{"formula": "Cu3Ba2NaS5", "sg": "No. 12", "xc": "BEEF-vdW", "calculated band-gap energy [eV]": 0.65}
{"formula": "C15 Cr2Nb", "sg": "No. 227", "xc": "PET-OMATPES (a learned potential that was trained on r2SCAN), at its own relaxed structure and not DFT's", "E_form [eV atom⁻¹]": -0.03, "experimental value": "formation enthalpy -5 kcal/mol (298 K)"}
{"formula": "wulfenite (lead molybdate)", "sg": "No. 88", "xc": "revPBE+D3", "remark": "D3 may have made this false", "mean atomic volume [Å^3/atom]": 15.2, "experimental value": "volume 14.88 Å³/atom (diffraction)"}
{"formula": "CuAl2-type iron digermanide", "xc": "MS2", "spin moment per Fe atom [μB]": 1.38, "experimental value": "ordered moment 1.2 μB (tetragonal Al2Cu type, for Fe)"}